Simulation summary

PBEsol gives tetragonal BiZnCa (space group I4/mmm, tetragonal) (remark: without LO-TO splitting) a highest zone-center phonon frequency of 197 cm⁻¹.
LDA predicts that GaAlAsSb (space group Pmc21) (remark: without LO-TO splitting) has a highest zone-center phonon frequency of 354 cm⁻¹.
PBEsol predicts that rhombohedral Ru<sub>4</sub>GeSi<sub>3</sub> (space group R3, rhombohedral) (remark: without LO-TO splitting) has a highest zone-center phonon frequency of 435 cm⁻¹.
PBEsol gives monoclinic Ca<sub>4</sub>PCl<sub>5</sub> (space group C2/m, monoclinic) (ε_[100] = -2%, uniaxial) (remark: without LO-TO splitting) a highest zone-center phonon frequency of 307 cm⁻¹.
r²SCAN gives orthorhombic TiHf<sub>4</sub>Sc (space group Amm2, orthorhombic) (remark: without LO-TO splitting) a highest zone-center phonon frequency of 230 cm⁻¹.
PET-MAD-S 1.6 (machine-learned potential) gives monoclinic In<sub>5</sub>PAs<sub>2</sub>Sb<sub>2</sub> (space group C2/m, monoclinic) (strained +4.5% in shear between [001] and [010]) (remark: without LO-TO splitting) a highest zone-center phonon frequency of 219 cm⁻¹.
PBEsol gives tetragonal AlGaMg<sub>6</sub> (space group P4/mmm, tetragonal) (remark: without LO-TO splitting) a highest zone-center phonon frequency of 270 cm⁻¹.
PBEsol+D3(BJ) gives BeO (space group Fm-3m) (remark: without LO-TO splitting) a highest zone-center phonon frequency of 207 cm⁻¹. Experiment gives BeO (bromellite, P63mc) a highest zone-centre phonon of 1097 cm⁻¹ (Raman).
HSE06 predicts that tetragonal Ga<sub>2</sub>Ni<sub>2</sub>YC (space group P4/mmm, tetragonal) (remark: without LO-TO splitting) has a highest zone-center phonon frequency of 408 cm⁻¹.
PBEsol gives orthorhombic SnIn<sub>2</sub>TeO<sub>8</sub> (space group Cmmm, orthorhombic) (under an applied pressure of 2 GPa) (remark: without LO-TO splitting) a highest zone-center phonon frequency of 742 cm⁻¹.
PBEsol predicts that monoclinic ZnMg<sub>2</sub>N<sub>2</sub> (space group C2/m, monoclinic) (remark: without LO-TO splitting) has a highest zone-center phonon frequency of 667 cm⁻¹.
SevenNet-0 (machine-learned potential) gives V4Co4SiGe3 (space group P-43m) (remark: without LO-TO splitting) a highest zone-center phonon frequency of 302 cm⁻¹.
PET-OMat-S+D3(BJ) (machine-learned potential) gives chalcopyrite zinc germanium dinitride (remark: without LO-TO splitting) a highest zone-center phonon frequency of 735 cm⁻¹. In the lab, ZnGeN2 (Pna21) shows a highest zone-centre phonon of 785.9 cm⁻¹ (single crystal, polarized micro-Raman).
SevenNet-l3i5+D3(BJ) (machine-learned potential) gives monoclinic PtHf<sub>2</sub>Se<sub>3</sub>STe<sub>2</sub> (space group Cm, monoclinic) (under biaxial strain of +3% in the (001) plane, other dimensions fixed) (remark: without LO-TO splitting) a highest zone-center phonon frequency of 294 cm⁻¹.
PET-MAD-S 1.6 (machine-learned potential) predicts that orthorhombic Al<sub>3</sub>PtWTi (space group Amm2, orthorhombic) (ε_[010] = -1%, uniaxial) (remark: without LO-TO splitting) has a highest zone-center phonon frequency of 384 cm⁻¹.
HSE06+D3 predicts that hexagonal boron bromide (BBr<sub>3</sub>) (space group P6<sub>3</sub>/m, hexagonal) (remark: without LO-TO splitting) has a highest zone-center phonon frequency of 815 cm⁻¹.
PBEsol predicts that trigonal TlPbKBr<sub>6</sub> (space group P312, trigonal) (remark: without LO-TO splitting) has a highest zone-center phonon frequency of 144 cm⁻¹.
PBEsol predicts that monoclinic InRbCs<sub>2</sub>F<sub>4</sub> (space group P2/m, monoclinic) (remark: without LO-TO splitting) has a highest zone-center phonon frequency of 227 cm⁻¹.
HSE06 gives orthorhombic NiCo<sub>3</sub>Rh<sub>2</sub>Ti<sub>2</sub> (space group Fmmm, orthorhombic) (ε_[001] = +2.4%, uniaxial) (remark: without LO-TO splitting) a highest zone-center phonon frequency of 301 cm⁻¹.
PBEsol gives orthorhombic WTaGe<sub>2</sub>Si<sub>2</sub> (space group Cmmm, orthorhombic) (remark: without LO-TO splitting) a highest zone-center phonon frequency of 372 cm⁻¹.
HSEsol gives monoclinic LaSrO<sub>4</sub> (space group Cm, monoclinic) (remark: without LO-TO splitting) a highest zone-center phonon frequency of 1191 cm⁻¹.
HSE06 predicts that Al3SbS4Se2 (space group Cm) (remark: without LO-TO splitting) has a highest zone-center phonon frequency of 511 cm⁻¹.
r²SCAN predicts that tetragonal Pt<sub>2</sub>ScSi<sub>2</sub> (space group I4/mmm, tetragonal) (remark: without LO-TO splitting) has a highest zone-center phonon frequency of 519 cm⁻¹.
r²SCAN predicts that rhombohedral Al<sub>2</sub>In<sub>3</sub>As<sub>4</sub>Sb (space group R3m, rhombohedral) (cell parameters taken from Ga<sub>3</sub>Al<sub>2</sub>As<sub>4</sub>Sb) (remark: without LO-TO splitting) has a highest zone-center phonon frequency of 413 cm⁻¹.